Computed values

Within r²SCAN+rVV10, K3HgCl3 (Pm-3m) is found to have a magnetic moment of 0.00 Bohr magnetons per atom.

Within r²SCAN, Mo6S8Tl (R-3, rhombohedral) is found to have a ΔEf of -0.78 eV/atom.

Os2Si2TaZr (Pmn2_1, orthorhombic) was studied in r²SCAN, where its D_calc equals 12.72 g/cm^3, its ΔE vs. competing phases equals 19 meV per atom, its atomisation energy per atom equals 7.28 eV/atom and its density of states at the Fermi level equals 0.43 per eV per atom.

CuN3Si2 (Cmc2_1, orthorhombic) was studied in r²SCAN, on the structure from HSE06, where its ε∞ (r2SCAN) equals 5.27.

Within HSE, CdI2-type GeI2 (P-3m1) is found to have a calculated direct band gap of 2.61 eV. Experimentally, it has a band gap of 2.59 eV (optical measurement).

CLa2Pb2Th4 (I4/mmm, tetragonal) was studied in r²SCAN+rVV10 (remark: the magnetic order is undecided), where its magnetic moment equals 0.15 Bohr magnetons per atom.

Within r²SCAN, Ca3In2Te4 (P-3m1, trigonal) is found to have a calculated bandgap of 0.65 eV.

Bi2C43O9 (P321, trigonal) was studied in r²SCAN+rVV10, where its ΔEf equals -0.36 eV/atom.

Within r²SCAN, Ca4Ga6O13 (I-43m) is found to have a mean atomic volume of 15.8 Å^3/atom.

Within r²SCAN+U, CoFeReO6 (P42nm) is found to have a ΔEf of -1.64 eV/atom.

Within r²SCAN+U+rVV10, Ca2CoO6Ru (C2/m, monoclinic) is found to have a mean atomic volume of 10.7 Å^3/atom.

Within r²SCAN+rVV10, CrO2Sr (P4/mmm, tetragonal) is found to have a largest atom-resolved magnetic moment of 2.71 Bohr magnetons, a magnetisation μ0M of 0.00 T and a magnetic energy difference ΔE = E_other − EFM (lowest-energy other order) of -346.2 meV per magnetic atom.

Ba3ZnTiN4 (P4/nmm) was studied in r²SCAN, where its D_calc equals 5.57 g/cm^3, its ΔE vs. competing phases equals 11 meV per atom and its atomisation energy per atom equals 4.50 eV/atom.

Within GGA-PBE, Y2CH2 (P-3m1) is found to have a mean atomic volume of 14.0 Å^3/atom. When it is measured, the volume is 13.88 Å³/atom (diffraction).

Within r²SCAN+D4, AsHg3ISe4 (P6_3mc, hexagonal) is found to have a calculated bandgap of 1.61 eV. Experiment gives AsHg3ISe4 (P63mc) a band gap of 2.13 eV (optical absorption).

Cu2KS4Ta (Ama2, orthorhombic) was studied in HSE, where its calculated direct band gap equals 3.07 eV.

RbCuSb2Te4 (R3m) was studied in r²SCAN+rVV10, where its D_calc equals 5.79 g/cm^3, its ΔE vs. competing phases equals 55 meV per atom and its atomisation energy per atom equals 2.88 eV/atom.

full-Heusler Co2ZrGa (Fm-3m) was studied in GGA-PBE, where its D_calc equals 8.31 g/cm^3, its ΔE vs. competing phases equals -22 meV per atom, its atomisation energy per atom equals 5.16 eV/atom and its density of states at the Fermi level equals 0.36 per eV per atom.

FeMnO8Re2 (Cm, monoclinic) was studied in r²SCAN+U, where its ΔEf equals -1.85 eV/atom.

Within r²SCAN+rVV10, NiP4Si5 (I-4, tetragonal) is found to have a ΔEf of -0.23 eV/atom.

D019 Co3V was studied in r²SCAN, where its ΔEf equals -0.04 eV/atom.

Br3CsSr (Pnma, orthorhombic) (compare: mixture) was studied in PBEsol against the same mixture, where its PBEsol energy relative to the mixture of competing phases equals 4 meV per atom.

BrF5Rb2Si (P4/nmm, tetragonal) was studied in DD-r²SCANH with spin-orbit coupling, where its DD-r²SCANH direct–fundamental gap difference Eg,dir − Eg equals 0.00 eV.

Within r²SCAN, CCa2Co2Ga (Immm, orthorhombic) is found to have a magnetic moment of 0.00 Bohr magnetons per atom.

Within r²SCAN, Cu2MgO8P2 (P1, triclinic) is found to have a D_calc of 3.98 g/cm^3, a ΔE vs. competing phases of 4 meV per atom and an atomisation energy per atom of 5.06 eV/atom.

Within r²SCAN, As4LaRu4Sr (C2/m, monoclinic) is found to have a D_calc of 7.95 g/cm^3, a ΔE vs. competing phases of 9 meV per atom, an atomisation energy per atom of 5.05 eV/atom and a density of states at the Fermi level of 0.49 per eV per atom.

Within GGA-PBE, L10 InMg is found to have a ΔEf of -0.10 eV/atom.

AlRbSe2 (I-4m2, tetragonal) was studied in r²SCAN+rVV10, where its D_calc equals 4.16 g/cm^3, its ΔE vs. competing phases equals 78 meV per atom and its atomisation energy per atom equals 3.77 eV/atom.

Within GGA-PBE, Cu2CoSiS4 (I-42m) is found to have a D_calc of 4.00 g/cm^3, a ΔE vs. competing phases of 65 meV per atom, an atomisation energy per atom of 4.01 eV/atom and a density of states at the Fermi level of 0.10 per eV per atom. In experiments on it, the density is 3.9764 g/cm³ (tetragonal, calculated from X-ray cell).

Within r²SCAN, SmIr2P2 (P4/nmm) is found to have a mean atomic volume of 16.3 Å^3/atom.

Within HSE, HO2Pd (P2_1, monoclinic) is found to have a mean atomic volume of 8.8 Å^3/atom.

Within r²SCAN, NbVW2 (Fm-3m, cubic) is found to have a shear elastic modulus of 69.7 GPa and an elastic modulus (E) of 191 GPa.